Simulation summary

* BaSrTiPbO6 (Pmm2): DFT (PBE) ρ_calc 6.508 g/cm^3, nearest-neighbor distance averaged over all atoms 2.119 Å, lattice parameter a 5.784 Å, unit-cell edge length b 5.813 Å, cell length c 4.371 Å, average bond length from Ba to its 12 closest atoms 2.981 Å
* W2MoS6 (Cm), sheet, 1 layer: DFT (PBEsol) E_vac − E_VBM 5.7 eV
* infinite-layer CaCuO2, V_Ca^0 center, 32-atom supercell, elemental reference states: SevenNet-0 (machine-learned potential) defect formation energy 6.7 eV
* MoS4Ta, sheet: r2SCAN meta-GGA mean density of states in a window of roughly ±0.4 eV centred on EF 0.422 states/eV per atom
* CN2Ta3(010) (#38), 13.5 Å thick film: WC (remark: doubtful: it includes the strain energy of another functional's geometry) γ_surf 3.9 J/m^2
* In4AlP4As (Cm), neutral As interstitial, 30-atom cell, from the pure elements: DFT (PBE) (remark: doubtful: it includes the strain energy of another functional's geometry) defect formation energy 2.7 eV
* Hf2S (P63/mmc), (10-10) surface, 5.8 Å film: DFT (PBEsol) nearest-neighbor distance averaged over all atoms 2.510 Å, height difference between the highest and lowest nuclei in the film 4.428 Å, shortest interatomic distance 2.479 Å
* BiSbTe3 (#10), sheet, 1 ML: PBE+D3(BJ) cleavage energy 0.4 J/m^2
* AgAsCa (#189): AM05 average volume per atom 21 Å³/atom [expt.: volume 21.32 Å³/atom (diffraction)]
* BeCoGeNi(110) (#216), 7.7 Å thick film: DFT (PBE) mean density of states in a window of roughly ±0.2 eV centred on EF 0.455 states/eV per atom, largest local spin magnetic moment μ_spin 0.000 Bohr magnetons
* Sb4SeTe5(010) (#12), 6.3 Å thick film: PET-MAD-S 1.6 (machine-learned potential) γ_surf 0.4 J/m^2
* Na9PSb2 (#12), S_Sb center, substituted fraction x = 1/4: DFT (PBEsol) lattice parameter a 8.911 Å, unit-cell edge length b 15.57 Å, cell length c 5.102 Å, mean dopant–neighbour distance over the 14 closest atoms 3.422 Å, ΔV/V (per-atom volumes) -0.549 %
* O4TaV (#65): DFT (PBEsol) lattice parameter a 6.549 Å, unit-cell edge length b 6.654 Å, cell length c 2.993 Å, ρ_calc 7.535 g/cm^3, nearest-neighbor distance averaged over all atoms 1.984 Å, shortest interatomic distance 1.978 Å
* Br2GaNiS2 (#25), V_Ni^0 center, cell size N_atoms = 24: r2SCAN meta-GGA mean density of states in a window of roughly ±0.4 eV centred on EF 0.506 states/eV per atom, total spin magnetic moment of the cell 0.000 Bohr magnetons, largest local spin magnetic moment μ_spin 0.000 Bohr magnetons
* FeOCl-type BrNZr, sheet, 2-layer stack: GLLB-SC directionally averaged hole effective mass (harmonic mean) 0.584 mₑ
* Ta2W3Mo (Cmm2), (010) surface, 4.5 Å film: optB88-vdW theoretical band gap Eg 0.0 eV
* RuSeTe (#198): PET-OMat-S (machine-learned potential) average volume per atom 20 Å³/atom
* MoReS4 (#12): PBE+D3(BJ) avg. interlayer spacing 6.023 Å
* NaCl-type AsY(001), 17.5 Å thick film: DFT (PBE) nearest-neighbor distance averaged over all atoms 2.880 Å, height difference between the highest and lowest nuclei in the film 14.70 Å, shortest interatomic distance 2.817 Å
* S4SnZr(110) (#74), 10.3 Å thick film: HSE06@PBE electron affinity 4.8 eV
* Cl3CsNi(11-20) (#194), 10.6 Å thick film: vdW-DF2 largest local spin magnetic moment μ_spin 1.429 Bohr magnetons
* HfSeSi (#129), Br_Se center, biaxial ε∥ = -1% on (001), doping level 1/16: MACE-MPA-0 (machine-learned potential) substitution energy E_sub 1.1 eV
* tetragonal BaNi2As2 (I4/mmm), (101) surface, 11.6 Å film: DFT (PBE) (remark: doubtful: it includes the strain energy of another functional's geometry) γ_surf 0.6 J/m^2
* B2Mn (#191): r2SCAN+rVV10 mean density of states in a window of roughly ±0.4 eV centred on EF 0.134 states/eV per atom, largest local spin magnetic moment μ_spin 2.795 Bohr magnetons [expt.: ordered moment 2.6 μB (for Mn, by neutron diffraction)]